formula & space group & system & method & result & experimental value \\
\hline
BePr₃PSe₄ & P-43m, no. 215 & - & PBEsol & unit cell dimension a 6.196 Å; mass density 5.435 g/cm^3; average distance from each atom to its closest neighbor 2.514 Å; shortest center-to-vertex distance in the Be coordination polyhedron 2.169 Å; maximum first-shell bond length around beryllium 2.169 Å & - \\
Mo₂PS₂ & R-3m, no. 166 & - & PBE+D3(BJ) & mass density 6.042 g/cm^3; average distance from each atom to its closest neighbor 2.402 Å; unit cell dimension a 3.120 Å; lattice parameter c 28.07 Å; average nearest-neighbor distance at the 3-coordinate S site 2.366 Å & - \\
fcc Co & - & - & PBE & V/N 11.0 Å³ per atom & volume = 11.17 Å³/atom (diffraction) \\
TaNbO5 & P2/m & +2.4% biaxial strain in the (001) plane & PBEsol & strain energy 2.408 meV per atom; avg. in-plane stress (+ = tension) 1.135 GPa & - \\
ordered TaAs₀.₅P₀.₅ & Imm2, no. 44 & -3% isotropic strain within the (001) plane & PBE & V/N 16.3 Å³ per atom & - \\
Na₂IrO₃ & C2/m, no. 12 & - & PBE & formation energy from the elements -1.28 eV atom⁻¹ & - \\
PbZrS₃ & P4mm, no. 99 & - & PBE & calculated min. direct gap 1.816 eV & - \\
Ge2Si & Imm2 & - & PBEsol & V/N 21.7 Å³ per atom & - \\